Simulation summary

| compound | symmetry | case | theory | remark | highest phonon wavenumber at q = 0 (without LO–TO splitting) [cm-1] | experiment |
|---|---|---|---|---|---|---|
| monoclinic wolframite-type copper(II) tungstate | - | +3% (010) biaxial strain | PET-OMat-S (machine-learned potential) | not the ground state; without LO-TO splitting | 858 | unstrained CuWO4 (P-1): highest zone-centre phonon = 906 cm⁻¹ (single crystal, Raman scattering) |
| chromium monoxide | P42/mmc | - | LDA+U | not the ground state; doubtful; without LO-TO splitting | 637 | - |
| cuprite (copper(I) oxide) | - | - | DFT (PBEsol) | without LO-TO splitting | 651 | highest zone-centre phonon = 79 meV (Γ4- (Γ15-) mode) |
| InGa2Al2Sb5 | Imm2 | - | PET-OMAD-S (machine-learned potential) | without LO-TO splitting | 308 | - |
| TlKH2F4 | I422 | - | HSE06 hybrid DFT | without LO-TO splitting | 1341 | - |
| AlGaMn4 | Cmmm | - | PET-OMat-S (machine-learned potential) | without LO-TO splitting | 367 | - |
| Cd2Ag3 | Immm | -4.5% uniaxial strain along [001] | DFT (PBEsol) | without LO-TO splitting | 155 | - |
| Pt2AgZn | Pmmm | - | DFT-LDA | without LO-TO splitting | 221 | - |
| Y2O2BrI | P4mm | - | HSE06+D3 | without LO-TO splitting | 537 | - |
| TlGeSbI6 | P312 | - | PET-OMat-S (machine-learned potential) | without LO-TO splitting | 147 | - |
| Nb2ZrTe6 | P-31m | - | rVV10 | without LO-TO splitting | 228 | - |
| AgAlO2 | P3m1 | - | MACE-MPA-0+D3(BJ) (machine-learned potential) | without LO-TO splitting | 649 | AgAlO2 (3-layer polytype, R-3m): highest zone-centre phonon = 711 cm⁻¹ (powder, Raman) |
| Rh3Ir | Pm-3m | +3% uniaxial strain along [001] | DFT (PBEsol) | without LO-TO splitting | 230 | - |
| Al2Mg2S2Se3 | P-3m1 | - | HSE06+D3 | without LO-TO splitting | 583 | - |
| InZnPdBa | R3m | at the lattice parameters of BaAuZnIn | PET-OMAD-S (machine-learned potential) | without LO-TO splitting | 167 | - |
| MgLuNO | P4/mmm | +1% (110) biaxial strain | r2SCAN meta-GGA | without LO-TO splitting | 518 | - |
| Al7GaP8 | P3m1 | - | r2SCAN meta-GGA | without LO-TO splitting | 490 | - |
| Zn3Co6Si2Ge | Cmmm | +1% (001) biaxial strain | DFT (PBEsol) | without LO-TO splitting | 376 | - |
| BiLaBa2O6 | C2/m | -4.5% strain along the [010] axis, no transverse cell relaxation | HSE06 hybrid DFT | without LO-TO splitting | 712 | - |
| ZnTiHf | P4/nmm | - | MACE-MPA-0 (machine-learned potential) | without LO-TO splitting | 257 | - |
| Na6K3As2P | Immm | +1.5% (010) biaxial strain | DFT (PBEsol) | without LO-TO splitting | 203 | - |
| SnCdRhRu | F-43m | - | HISS | without LO-TO splitting | 205 | - |
| Ca2SrSe3 | P-3m1 | - | DFT (PBEsol) | without LO-TO splitting | 250 | - |
| AlZn2NaTe4 | I-42m | - | HISS | without LO-TO splitting | 325 | - |